Simulation summary

1. NiIrGeSi (space group Pmc2_1), uniaxial strain ε = +3.6% along [001]: r2SCAN (remark: doubtful) E_strained − E_unstrained 11.10 meV atom⁻¹
2. Ti2N2O (space group Cmc2_1): MACE-MPA-0 (machine-learned potential) (remark: without LO-TO splitting) highest phonon wavenumber at q = 0 (without LO–TO splitting) 743 cm⁻¹
3. Rb3BrI2 (space group P-3m1), on the lattice of K3BrI2: WC electron effective mass m* 0.32 m_0
4. HfW2ZrSi4 (space group Pmm2), at 4 GPa: PBE density of electronic states g(E) within roughly 0.2 eV on either side of the Fermi level 0.363 states/eV per atom
5. Pt, biaxially strained by -0.8% in the (001) plane: revTPSS density of electronic states g(E) within roughly 0.2 eV on either side of the Fermi level 1.738 states/eV per atom, mean carrier speed at the Fermi energy 4.366 10⁵ m/s
6. FeLi6B4O10 (space group P-1): PBE+U net magnetization 0.19 μB/atom
7. Al2PAs (space group R3m): PBE+D4 formation energy per atom -0.51 eV atom⁻¹
8. Cs2PbSnBr6 (space group Fm-3m), +0.8% uniaxial strain along [001]: HSE06@PBE theoretical E_gap 1.49 eV
9. InB5N3P3 (space group Amm2): r2SCAN+D3(BJ) ρ_calc 3.102 g cm⁻³, mean distance to the closest neighbouring atom 1.641 angstrom, cell parameter a 6.682 angstrom, cell parameter along the b axis 9.151 angstrom, lattice parameter c 5.319 angstrom, average distance from the In site to its first coordination shell 1.957 angstrom
10. Mn3Ni3AsP2 (space group P-6): rev-vdW-DF2 density of electronic states g(E) within roughly 0.2 eV on either side of the Fermi level 0.626 states/eV per atom, spin polarization near the Fermi level -62.88 %, largest atomic spin magnetic moment 2.286 μ_B
11. ZnCd5O6 (space group P-3m1), biaxially strained by +4.5% in the (0001) plane: PBEsol volume per atom 12.9 Å³ per atom
12. ScAlO3 (space group Pm-3m): MACE-MPA-0 (machine-learned potential) longitudinal sound velocity v_l (polycrystalline) 9.598 km s⁻¹, S-wave velocity of the polycrystalline material 5.479 km s⁻¹, elastic Debye temperature θ_D 853.4 K; vs observed: ScAlO3 (perovskite, Pnma): longitudinal speed of sound = 10.08 km/s (isotropic aggregate value), transverse speed of sound = 5.72 km/s (isotropic aggregate value)
13. YScTa2O8 (space group Cm): SevenNet-0 (machine-learned potential) volume per atom 13.4 Å³ per atom
14. ZnCa2O3 (space group Immm), biaxially strained by +1.2% in the (001) plane: PBE volume per atom 13.0 Å³ per atom
15. ScSbSTe2 (space group R3m), using the InSbSTe2 cell parameters: WC electron effective mass m* 0.33 m_0
16. SiO2 (space group P42/mnm), on the lattice of GeO2: GW (G0W0@PBE) theoretical E_gap 4.29 eV; vs observed: unstrained SiO2 (phase not stated): band gap = 9.0 eV (300 K)
17. Ta2Bi2SrO9 (space group I4/mmm), at 6 GPa: PET-OMat-S (machine-learned potential) volume per atom 13.2 Å³ per atom; vs observed: Ta2Bi2SrO9 (I4/mmm) at ambient pressure: volume = 13.85 Å³/atom (diffraction)
18. Cu6SeS5 (space group Cm), -0.8% biaxial strain in the (010) plane: PET-OMat-S (machine-learned potential) volume per atom 17.3 Å³ per atom
19. Ba2BiSbO6 (space group R-3): PBE (remark: doubtful: the cell is unstable against strain in DFT) C11 126.7 GPa, C12 150.1 GPa, C13 79.37 GPa, C33 172.5 GPa, C44 -15.61 GPa, arithmetic mean of the Voigt and Reuss shear moduli 45.67 GPa
20. AlInN2 (space group Pmc2_1): PBE+D3 (remark: doubtful: it includes the strain energy of another functional's geometry) energy relative to the P3m1 ordering -92.45 meV atom⁻¹
21. In2SSe2 (space group P-6m2): PBE ρ_calc 5.041 g cm⁻³, mean distance to the closest neighbouring atom 2.692 angstrom, cell parameter a 4.254 angstrom, lattice parameter c 8.820 angstrom, average distance from the In site to its first coordination shell 2.773 angstrom
22. WNbS2Te2, sheet: PW91 density of electronic states g(E) within roughly 0.2 eV on either side of the Fermi level 0.637 states/eV per atom
23. W2Si3Ge (space group Amm2), biaxially strained by +0.8% in the (001) plane: PBEsol volume per atom 14.0 Å³ per atom
24. NbVN2 (space group P-6): PBEsol cell parameter a 4.908 angstrom, lattice parameter c 5.493 angstrom, ρ_calc 7.471 g cm⁻³, mean distance to the closest neighbouring atom 2.109 angstrom, minimum first-shell coordination distance d_min of Nb 2.153 angstrom, first-shell Nb bond distance (max.) 2.191 angstrom
25. YLaH6O6 (space group P-6), using the YInH6O6 cell parameters: LAK electron effective mass m* 0.64 m_0
26. HfSSe (space group P2/m): PBE+D3(BJ) cell parameter a 5.956 angstrom, cell parameter along the b axis 3.657 angstrom, lattice parameter c 6.320 angstrom, ρ_calc 6.985 g cm⁻³, mean distance to the closest neighbouring atom 2.580 angstrom, conventional-cell β 91.20 °
27. FeSbI (space group Pmn21): PBEsol+U min. optical phonon freq. at Γ (imag. as negative) 103.5 cm⁻¹
28. InSb (space group P6_3/mmc): PBEsol density of electronic states g(E) within roughly 0.4 eV on either side of the Fermi level 0.543 states/eV per atom, total energy per atom referenced to the wurtzite (B4) structure 99.01 meV atom⁻¹
29. Hf2TiVN4 (space group P4mm): PET-OMat-S (machine-learned potential) (remark: without LO-TO splitting) highest phonon wavenumber at q = 0 (without LO–TO splitting) 648 cm⁻¹
30. Zr2CN (space group Fmmm): PET-OMat-S (machine-learned potential) volume per atom 12.6 Å³ per atom
31. TaNbO5 (space group Pmn21), +3% biaxial strain in the (001) plane: PBEsol volume per atom 14.3 Å³ per atom
32. CoPdOSe (space group R3m): vdW-DF-C09 density of electronic states g(E) within roughly 0.2 eV on either side of the Fermi level 0.828 states/eV per atom, mean carrier speed at the Fermi energy 1.783 10⁵ m/s